Calculated properties

PET-MAD-S 1.6 (machine-learned potential) predicts that zinc-blende HgTe (remark: without LO-TO splitting) has a highest phonon wavenumber at q = 0 (without LO–TO splitting) of 97 1/cm. In the lab, HgTe (zinc blende, F-43m) shows a highest zone-centre phonon of 116 cm⁻¹ (film, 1.5 K, resonant Raman scattering). PET-OMat-S (machine-learned potential) gives CuAuTe$_{2}$ (copper gold telluride) (space group R$\bar{3}$m, rhombohedral) (remark: without LO-TO splitting) a highest phonon wavenumber at q = 0 (without LO–TO splitting) of 126 1/cm.